{"compound": "triclinic Na4Mg3ZnH12", "space_group": "P-1, no. 2", "method": "DFT-r2SCAN", "E_form [eV per atom]": -0.2}
{"compound": "rhombohedral magnesium fluorosilicate (MgSiF6)", "space_group": "R-3, no. 148", "method": "GW (G0W0@r2SCAN)", "computed Eg [eV]": 13.7}
{"compound": "niobium-doped MoSe2 with a dopant concentration of 10^20.7 cm⁻³, annealed at 675 °C after growth at 1100 °C, an anion share of 0.88 and a hydrogen partial pressure of 10^−4 bar", "method": "r2SCAN", "log₁₀ of the valence-band hole concentration in cm⁻³": 20.70, "base-10 logarithm of the equilibrium solubility in cm⁻³": 20.88, "dopant supersaturation [eV]": -0.121}
{"compound": "monoclinic BaCa3Au4", "space_group": "P2/c, no. 13", "system": "(010) surface", "method": "DFT-PBE", "work function φ [eV]": 2.2}
{"compound": "cubic Laves phase ThMg2", "expt.": "volume = 26.23 Å³/atom (diffraction)", "method": "DFT-r2SCAN", "average volume per atom [Å³/atom]": 26}
{"compound": "CuHg4Te5", "space_group": "Imm2", "system": "(110) surface", "method": "DFT-PBE", "surface energy σ [J/m2]": 0.2}
{"compound": "crystal of GaAs strained to +0.4% and doped with 1×10¹³ germanium atoms per cubic centimeter", "method": "effective-mass theory with HSE06 parameters and dopant level, in ionisation statistics", "freeze-out temperature [K]": 35.9}
{"compound": "RhTeI", "space_group": "P-3m1", "method": "r2SCAN+rVV10", "ρ_calc [g/cm3]": 7.38, "ΔE vs. competing phases [meV atom⁻¹]": 9, "atomization energy per atom [eV per atom]": 3.64, "density of states at the Fermi energy [per eV per atom]": 0.25}
{"compound": "orthorhombic La3Rh3Ge2Si", "space_group": "Pmmn, no. 59", "system": "(001) surface", "method": "r2SCAN+rVV10", "surface energy σ [J/m2]": 0.7}
{"compound": "orthorhombic DyIrSi", "space_group": "Pnma, no. 62", "method": "DFT-r2SCAN", "E_form [eV per atom]": -1.2}
{"compound": "orthorhombic Ca3GeO4Cl2", "space_group": "Pnma, no. 62", "expt.": "volume = 17.28 Å³/atom (295 K, diffraction)", "method": "DFT-r2SCAN", "average volume per atom [Å³/atom]": 17}
{"compound": "Pr2Ni2I", "space_group": "P63/mmc", "method": "DFT-r2SCAN", "E_form [eV per atom]": -0.7}
{"compound": "WS2 containing 10^20.28 Nb atoms/cm³, grown at 900 °C and anion richness 0 (0 = anion-poor, 1 = anion-rich)", "method": "HSE06 defect energies with mass action", "log₁₀ of the valence-band hole concentration in cm⁻³": 19.57, "log10 of the compensating charge density in e/cm³": 12.07, "dopant supersaturation [eV]": 0.148}
{"compound": "rhombohedral sodium hexahydroxostannate (Na2Sn(OH)6)", "space_group": "R-3, no. 148", "method": "PET-MAD corrected by r2SCAN+rVV10, by classical dynamics", "remark": "an upper limit", "log₁₀ D*(Na) (value or upper bound, 600 K, 2% Na vacancies, MD with a DFT-corrected MLIP) [cm²/s]": -7.36, "log₁₀ σ_Na (ionic, 600 K, 2% of Na sites vacant, value or upper limit) [log₁₀ of S/cm]": -2.75}
{"compound": "cubic Sr3NPo", "space_group": "Pm-3m, no. 221", "system": "(100) surface", "method": "r2SCAN+rVV10", "surface energy σ [J/m2]": 0.3}
{"compound": "tetragonal AlPaO4", "space_group": "I41/a, no. 88", "method": "DFT-r2SCAN", "E_form [eV per atom]": -3.6}